Computed values

[HSEsol] wurtzite cadmium telluride, P = 2 GPa: calculated band gap = 1.7 eV [measured: CdTe (P63mc): band gap 1.47 eV (film, UV-Vis absorption)]
[DFT (LDA)] hexagonal WRh3 (P63/mmc): density of states within about 0.2 eV of the Fermi level = 0.751 states/eV per atom